Calculated properties

* LuRhCd4 in F-43m, No. 216: DFT (r2SCAN) magnetization M 0.00 μ_B/atom
* KAs4O6Br in P6/mmm: r2SCAN+rVV10 average volume per atom 17.5 Å^3/atom; vs expt.: volume = 17.91 Å³/atom (diffraction)